First-principles data

compound & space group & system & functional & result & experiment \\
\hline
Ag4TeO4S & P213 & at 20 GPa & DFT-PBEsol & electron effective mass 0.35 electron masses & - \\
In4B2N3As3 & P3m1 & - & TM & density of states within about 0.4 eV of the Fermi level 0.255 states/eV per atom & - \\
ordered Hg0.75Zn0.25Se & Amm2 & - & DFT-PBEsol & lattice constant a 4.244 Å; lattice constant b 8.513 Å; lattice constant c 12.07 Å; density 7.488 g/cm³; mean distance to the nearest neighbour 2.556 Å & - \\
C10H6Cl2N2S2 & P-1 & at 3 GPa & PBEsol+D3(BJ) & volume 10 Å³ per atom & C10H6Cl2N2S2 (P-1) at ambient pressure: volume 12.72 Å³/atom (153 K, diffraction) \\